Simulation summary

When monoclinic C2H6Mg (No. 14) is calculated with r²SCAN+rVV10, the theoretical lowest direct bandgap is 4.013 eV. We ran DFT-HSE06 on tetragonal Ag2SrTe2 (No. 139) and found that its theoretical lowest direct bandgap is 1.317 eV, its G_Hill is 12.31 GPa, its Young's modulus E in the Hill approximation is 33.74 GPa, its relative energy E_rel (reference: P-3m1 structure) is 78.87 meV atom⁻¹, its Hill-averaged Poisson ratio is 0.370 and its polycrystalline longitudinal elastic wave velocity vl is 3.004 km/s. When cubic Ge2O6PbSr (No. 225) is calculated with M06-2X, the theoretical lowest direct bandgap is 6.287 eV. When trigonal Al2Cd2Te5 (No. 164) is calculated with HSE06+D3(BJ), the theoretical lowest direct bandgap is 0.857 eV. When Ga2TeSe (Ima2) (-1.5% biaxial strain in the (001) plane) is calculated with DFT-HSE06, the theoretical lowest direct bandgap is 0.511 eV, the energy difference ΔE with respect to the unstrained lattice is 2.372 meV atom⁻¹ and the mean in-plane normal stress in the tension-positive convention is -0.886 GPa. Experimentally, GaTe0.5Se0.5 (alloy, monoclinic, C2/m) has a band gap of 1.8 eV (nanostructure, photoluminescence). When tetragonal AgScSe2 (No. 113) is calculated with PBEsol+SOC, the theoretical lowest direct bandgap is 0.601 eV. When tetragonal GaLiSe2 (No. 115) is calculated with r²SCAN0, the theoretical lowest direct bandgap is 3.300 eV. In the lab, GaLiSe2 (Pna21) shows a band gap of 3.65 eV (single crystal, 298 K). When CdP2Sn chalcopyrite ([110], [001] shear strain component = +5.4%) is calculated with AK13, the theoretical lowest direct bandgap is 1.193 eV. In the lab, unstrained CdP2Sn (I-42d) shows a band gap of 1.17 eV. We ran DFT-HSE06 on trigonal PtS6SnTi (No. 156) and found that its theoretical lowest direct bandgap is 1.207 eV. When monoclinic O3PbZr (No. 11) (-1.2% uniaxial deformation along [010]) is calculated with DFT-PBEsol, the theoretical lowest direct bandgap is 2.839 eV. When HgGaCl4 (P-1) is calculated with evGW@r²SCAN, the theoretical lowest direct bandgap is 6.053 eV. When orthorhombic Au2BiCs4P (No. 38) is calculated with DFT-HSE06, the theoretical lowest direct bandgap is 1.492 eV and the hole effective mass (harmonic mean over directions) is 1.038 m_e. We ran r²SCANh on tetragonal CS2 (No. 136) (at 0.5 GPa) and found that its theoretical lowest direct bandgap is 3.637 eV. When trigonal Al6GaN8Sc (No. 156) (+1.2% uniaxial deformation along [0001]) is calculated with DFT-r2SCAN, the theoretical lowest direct bandgap is 3.382 eV. We ran DFT-r2SCAN on monoclinic O2Si (No. 9) ([010], [001] shear strain component = +1.5%) and found that its theoretical lowest direct bandgap is 6.335 eV. Measurements on unstrained O2Si (P42/mnm) find an optical gap of 8.75 eV (single crystal, 290 K, optical absorption threshold). We ran DFT-PBEsol on Ge2ZnS2Te (P-3m1) (on the lattice of Ge2SnS2Te) (remark: doubtful: the gap is so narrow that the bands may be crossed or inverted) and found that its theoretical lowest direct bandgap is 0.859 eV.